DFT results

Compound; Space group; Case; measured; Theory; Mean atomic volume [Å3/atom]
LaTaO4; P-4m2; -; LaTaO4 (Cmc21): volume = 13.61 Å³/atom (diffraction); LDA; 12
CdZnTe2; P-4m2; +2.4% biaxial strain in the (110) plane; -; r²SCAN; 32